Task: estimate the PBEsol result for the (001) face of Ta3Ge5Si (C2) (13.4 Å film).
Answer: work function 4.43 eV

Q: What does PBE give for gamma-Si3N4 (Fd-3m)?
A: The calculated widest gap near the Fermi level is 3.333 eV and the calculated gap between filled and empty levels is 3.333 eV.
Experimentally, it has a band gap of 4.85 eV (powder, soft X-ray emission and absorption).

Q: What does PBE give for a cadmium dopant on a thallium site (CdTl) in TlIn (R-3m) (1 in 16) (remark: doubtful)?
A: The substitution energy is -0.05 eV.

Q: What does HSE06 give for a 2D form of Sc2Te3 (R-3m) (2 layers)?
A: The calculated smallest direct gap is 1.847 eV.

Q: What does r2SCAN+D4 give for ordered Mg0.25Hg0.75S (P3m1)?
A: The mean electron effective mass is 0.07 electron masses.

Task: estimate the r2SCAN+D3(BJ)-ATM+SOC result for a bismuth dopant on a tin site (BiSn) in rock-salt SnP (Fm-3m) (1 in 16).
Answer: density of states within about 0.4 eV of the Fermi level 0.317 states/eV per atom

Task: estimate the PBE result for a neutral Ti interstitial in ZrTiInC (P-6m2) (32-atom cell).
Answer: density of states within about 0.4 eV of the Fermi level 0.474 states/eV per atom

Task: estimate the PBE result for the (10-10) face of NiAs-type CrTe (7.2 Å film).
Answer: mean distance to the nearest neighbour 2.816 Å, distance between the film's outermost nuclei 5.942 Å and shortest distance between two atoms 2.813 Å